Q: What does MACE-MPA-0 (machine-learned potential) give for CuInO2 [P63/mmc]?
A: The atomic volume is 14.4 Å³/atom.
Experiment gives CuInO2 (R-3m) a volume of 13.60 Å³/atom (diffraction).

Q: What does SevenNet-0 (machine-learned potential) give for In2Al2As3Bi [R3m]?
A: The elastic stiffness constant C44 is 14.90 GPa, the Poisson's ratio (Voigt–Reuss–Hill average) is 0.349, the longitudinal wave velocity of the polycrystalline aggregate is 3.590 km s⁻¹, the speed of sound (shear waves, polycrystal) is 1.731 km s⁻¹ and the θ_D^el is 190.0 K.

Q: What does MACE-MPA-0 (machine-learned potential) give for FeCo2NiB4 [Pm] (-4.5% (100) biaxial strain)?
A: The E_strain is 48.37 meV/atom and the mean in-plane stress (negative in compression) is -23.05 GPa.

Q: What does r²SCAN give for PbBaZr2O6 [P4/mmm] (-2% uniaxial strain along [100])?
A: The E_strain is 5.661 meV/atom and the σ_uniaxial (tensile > 0) is -6.117 GPa.

Task: estimate the PBE+D3(BJ) result for 2H-WSe2 [P63/mmc] (+0.8% uniaxial strain parallel to [1-100]).
Answer: average transverse strain -0.131 %

Task: estimate the PBE result for PbMg2N2 [P-3m1] (fixed CaMg2N2 cell).
Answer: mean nearest-neighbour distance 2.220 Å and ⟨d_NN⟩ (Pb site, 6-fold coordination) 2.724 Å

Task: estimate the GLLB-SC result for ScNbO4 [P-4m2].
Answer: hole effective mass (harmonic mean over directions) 1.290 mₑ

Q: What does PET-OMAD-S+D3(BJ) (machine-learned potential) give for rutile SnO2 [P42/mnm]?
A: The atomic volume is 12.0 Å³/atom.
Experiment gives it a volume of 11.91 Å³/atom (diffraction).

Task: estimate the LDA result for NbTi3Si4 [Pmmm] (-0.75% (100) biaxial strain).
Answer: density of states within about 0.2 eV of the Fermi energy 0.579 states/eV per atom, E_strain 1.099 meV/atom and mean in-plane stress (negative in compression) -1.566 GPa

Task: estimate the rev-vdW-DF2 result for MnFeSe2 [P-4m2] (-1.2% (001) biaxial strain).
Answer: calculated band gap 0.00 eV

Task: estimate the PET-OMat-S (machine-learned potential) result for C15 Ni2Y.
Answer: bulk modulus K 117 GPa

Task: estimate the PBE result for Ba2PbTiO6 [P4mm].
Answer: bulk modulus K 103 GPa

Q: What does MACE-MPA-0 (machine-learned potential) give for LuBiTi2O6 [P4/mmm]?
A: The lowest zone-center optical phonon frequency (negative if imaginary) is -171.3 cm^-1.

Task: estimate the PBE result for GaS [R3m] (+3.6% uniaxial strain along [0001]).
Answer: calculated smallest direct gap 1.885 eV
As measured, unstrained GaS (P63/mmc) has a smallest direct gap of 2.83 eV (single crystal, 298 K, E0 reflection peak at zone centre, possibly excitonic, same for both polarizations).

Q: What does r²SCAN give for LaYIn2O6 [P4/mmm] (at 1.5 GPa)?
A: The atomic volume is 13.8 Å³/atom.

Task: estimate the r²SCAN result for IrPt7Si8 [Pm] (-1.5% (100) biaxial strain).
Answer: atomic volume 14.7 Å³/atom